{"formula": "Ni₃Mo", "sg": "Pmmn", "case": "with the lattice vectors of TaNi₃", "xc": "SCAN", "electronic density of states near the Fermi level (within about 0.2 eV) [states/eV per atom]": 0.780}
{"formula": "silver", "sg": "R3̄m", "xc": "GGA-PBEsol", "electronic density of states near the Fermi level (within about 0.2 eV) [states/eV per atom]": 0.276, "avg. Fermi velocity vF [10⁵ m/s]": 12.94}
{"formula": "GaAs", "case": "sheet", "xc": "DFT-LDA", "remark": "doubtful", "electronic density of states near the Fermi level (within about 0.2 eV) [states/eV per atom]": 0.134}
{"formula": "CuMg₃O₄", "sg": "Pm3̄m", "case": "under biaxial strain of -1% in the (001) plane", "xc": "DFT-LDA", "electronic density of states near the Fermi level (within about 0.2 eV) [states/eV per atom]": 0.167}
{"formula": "K2TaBiO6", "sg": "P4/mmm", "case": "at 4 GPa", "xc": "GGA-PBEsol", "remark": "doubtful", "electronic density of states near the Fermi level (within about 0.2 eV) [states/eV per atom]": 0.109}
{"formula": "CdAc4HgGe2", "sg": "R-3m", "xc": "r²SCAN", "electronic density of states near the Fermi level (within about 0.2 eV) [states/eV per atom]": 0.846}
{"formula": "Cu₂Li", "sg": "I4/mmm", "xc": "PW91", "electronic density of states near the Fermi level (within about 0.2 eV) [states/eV per atom]": 0.307}
{"formula": "zincblende cupric oxide", "lab value": "CuO (C2/c): shear modulus 47 GPa (polycrystal, measured elastic data extrapolated to full density), Young's modulus 125 GPa (polycrystal, measured elastic data extrapolated to full density)", "xc": "GGA-PBE", "electronic density of states near the Fermi level (within about 0.2 eV) [states/eV per atom]": 1.103, "avg. Fermi velocity vF [10⁵ m/s]": 2.907, "arithmetic mean of the Voigt and Reuss shear moduli [GPa]": 19.36, "VRH Young's modulus [GPa]": 55.41, "stiffness matrix element C11 [GPa]": 145.2, "stiffness matrix element C12 [GPa]": 128.5}
{"formula": "Hf₂P", "sg": "P6̄2m", "case": "under biaxial strain of +1.5% in the (0001) plane", "xc": "PW91", "electronic density of states near the Fermi level (within about 0.2 eV) [states/eV per atom]": 0.816}
{"formula": "SbBN₂", "sg": "Pmmn", "xc": "MS2", "electronic density of states near the Fermi level (within about 0.2 eV) [states/eV per atom]": 0.227}
{"formula": "SnCo₄P", "sg": "P6̄m2", "xc": "RPBE", "electronic density of states near the Fermi level (within about 0.2 eV) [states/eV per atom]": 1.041, "spin polarization ratio near the Fermi energy [%]": -19.00, "highest spin moment of any atom [Bohr magnetons]": 0.727}
{"formula": "MnBaPAs", "sg": "I4/mmm", "case": "(110)-plane biaxial strain: +1.6%, cell clamped out of plane", "xc": "GGA-PBEsol", "remark": "doubtful", "electronic density of states near the Fermi level (within about 0.2 eV) [states/eV per atom]": 0.363, "strain energy [meV per atom]": 4.913}
{"formula": "CuSn4", "sg": "Ccce", "xc": "r2SCAN+D3(BJ)", "electronic density of states near the Fermi level (within about 0.2 eV) [states/eV per atom]": 0.382}
{"formula": "Zn₂AuGe₂", "sg": "Ccc2", "xc": "GGA-PBE", "electronic density of states near the Fermi level (within about 0.2 eV) [states/eV per atom]": 0.354}
{"formula": "CuAl₂", "sg": "I4/mmm", "case": "[100] axis strained uniaxially by +2%", "xc": "GGA-PBE", "electronic density of states near the Fermi level (within about 0.2 eV) [states/eV per atom]": 0.373, "uniaxial stress (tension positive) [GPa]": 2.566}
{"formula": "ordered Zr₀.₅Ti₀.₅Ge", "sg": "R3̄m", "xc": "revTPSS", "electronic density of states near the Fermi level (within about 0.2 eV) [states/eV per atom]": 0.262}
{"formula": "ZrNiSi4", "sg": "R-3m", "xc": "r²SCAN", "electronic density of states near the Fermi level (within about 0.2 eV) [states/eV per atom]": 0.253}
{"formula": "ordered Mo₀.₅W₀.₅N", "sg": "P3̄m1", "case": "[0001] axis strained uniaxially by -2.4%", "xc": "GGA-PBE", "electronic density of states near the Fermi level (within about 0.2 eV) [states/eV per atom]": 0.429, "avg. Fermi velocity vF [10⁵ m/s]": 7.289, "strain energy [meV per atom]": 11.59, "uniaxial stress (tension positive) [GPa]": -15.47}
{"formula": "CdSnS2", "sg": "P4/nmm", "case": "at 2 GPa", "xc": "DFT-LDA", "electronic density of states near the Fermi level (within about 0.2 eV) [states/eV per atom]": 0.177}
{"formula": "SrCaCo2O4", "sg": "I4/mmm", "case": "+1.5% biaxial strain in the (110) plane", "xc": "GGA-PBE", "electronic density of states near the Fermi level (within about 0.2 eV) [states/eV per atom]": 0.659, "spin polarization ratio near the Fermi energy [%]": -74.89, "highest spin moment of any atom [Bohr magnetons]": 1.774, "strain energy [meV per atom]": 2.880, "mean biaxial stress (tension positive) [GPa]": 2.535}
{"formula": "Ti4MoC5", "sg": "R-3m", "case": "+1% uniaxial strain along [0001]", "xc": "rev-vdW-DF2", "electronic density of states near the Fermi level (within about 0.2 eV) [states/eV per atom]": 0.248}
{"formula": "SnCuAg₂", "sg": "P6̄m2", "case": "at a pressure of 4 GPa", "xc": "r2SCAN+rVV10", "electronic density of states near the Fermi level (within about 0.2 eV) [states/eV per atom]": 0.304}
{"formula": "Ga₂NiLa", "sg": "Cmmm", "case": "+3.6% strain along the [010] axis, no transverse cell relaxation", "xc": "GGA-PBEsol", "electronic density of states near the Fermi level (within about 0.2 eV) [states/eV per atom]": 0.710}
{"formula": "Ba2TaSnO6", "sg": "P4/mmm", "xc": "DFT-LDA", "remark": "doubtful", "electronic density of states near the Fermi level (within about 0.2 eV) [states/eV per atom]": 0.066}